First-principles data

C₅H₆N₂O₅ (P1̄, #2) / r2SCAN+rVV10 / V/N 8.8 Å³/atom; vs experimental value: volume 9.51 Å³/atom (298 K, diffraction)
B2 Cr1 V1 (Pm, #6) / GGA-PBEsol / V/N 8.5 Å³/atom
Sr3In2O6 (I4/mmm), -1.5% biaxial strain in the (001) plane / GGA-PBEsol / V/N 15.3 Å³/atom
K₃FeO₄ (potassium ferrate(V)) (I4/mmm, #139) / MACE-MPA-0 (machine-learned potential) / V/N 18.1 Å³/atom; vs experimental value: K3FeO4 (Pnma): volume 17.15 Å³/atom (diffraction)